First-principles data

When SnGeS2Se2 [Pm] ([001] axis strained uniaxially by +1.6%) is calculated with PET-OMAD-S+D3(BJ) (machine-learned potential), the ΔE vs. the undeformed cell is 1.708 meV atom⁻¹ and the stress along the uniaxial loading direction (positive for tension) is 1.609 GPa.
When Pb2Ge2Se3Te3 [Cm] (-3% isotropic strain within the (001) plane) is calculated with LDA, the density of states within about 0.2 eV of the Fermi energy is 0.540 states/eV per atom, the ΔE vs. the undeformed cell is 6.516 meV atom⁻¹ and the mean in-plane stress σ∥ (positive = tensile) is -1.284 GPa.
When Li7AgO4 [Cm] is calculated with SevenNet-0 (machine-learned potential), the bulk modulus is 65 GPa.
We ran rev-vdW-DF2 on GaCrS2Cl2 [Pmm2] (lattice fixed to that of CrGaS2Br2) and found that its magnetization M is 0.50 μ_B/atom.
We ran HSE06 on Nb2FeAlBa4O12 [Amm2] and found that its largest local spin magnetic moment μ_spin is 4.196 Bohr magnetons.
We ran PBE on ZnAg2O2 [P21/c] (+1% isotropic strain within the (100) plane) and found that its V/N is 15.1 Å^3/atom.
When Al4PAs3 [R3m] (+3% isotropic strain within the (0001) plane) is calculated with PBEsol, the lowest optical phonon frequency at Γ (imaginary shown as negative) is 60.37 cm^-1, the average electronic part of the relative permittivity is 9.526 and the orientationally averaged refractive index in the long-wavelength limit is 3.086.
We ran PBE on MnTbSi2 [Pnma] and found that its V/N is 16.8 Å^3/atom.
We ran LDA (VWN) on O3-type sodium chromium oxide and found that its largest local spin magnetic moment μ_spin is 2.614 Bohr magnetons.
We ran PBEsol on MoW2N3 [P-62c] (+1% biaxial strain in the (11-20) plane) and found that its V/N is 10.2 Å^3/atom.
We ran PBEsol on Ga2Mn3Lu3Si [P-6] (-2% isotropic strain within the (0001) plane) and found that its lattice parameter a is 6.539 angstrom, its lattice constant c is 4.109 angstrom, its crystal density is 9.356 g/cm3, its average nearest-neighbor distance ⟨dNN⟩ is 2.641 angstrom, its d_min(Lu–first shell) is 2.813 angstrom and its longest Lu–neighbour distance in the first coordination sphere is 3.392 angstrom.
When Mg2TiGeO6 [R3] (-2.4% biaxial strain in the (10-10) plane) is calculated with MACE-MPA-0 (machine-learned potential), the ΔE vs. the undeformed cell is 11.24 meV atom⁻¹ and the mean in-plane stress σ∥ (positive = tensile) is -7.470 GPa.
When WMoS4 [Pm] (+1.5% biaxial strain in the (001) plane) is calculated with PBE+D3(BJ), the V/N is 17.7 Å^3/atom.
We ran PBE+D3(BJ) on K2Te3 [Pnma] (+3.6% shear strain between [010] and [001]) and found that its directional harmonic mean hole mass ⟨1/mh*⟩⁻¹ is 1.131 mₑ, its ΔE vs. the undeformed cell is 1.123 meV atom⁻¹ and its shear stress is 0.275 GPa.
In experiments on HgTe (F-43m) at ambient pressure, the volume is 33.50 Å³/atom (diffraction). We ran MACE-MPA-0 (machine-learned potential) on mercury(II) telluride [P3221] (P = 0.5 GPa) and found that its V/N is 32.6 Å^3/atom.
When Sn4C3Ge [R3m] (+0.8% isotropic strain within the (0001) plane) is calculated with rev-vdW-DF2, the lattice parameter a is 3.751 angstrom, the lattice constant c is 37.81 angstrom, the crystal density is 6.309 g/cm3, the average nearest-neighbor distance ⟨dNN⟩ is 2.256 angstrom, the d_min(Sn–first shell) is 2.201 angstrom and the longest Sn–neighbour distance in the first coordination sphere is 2.268 angstrom.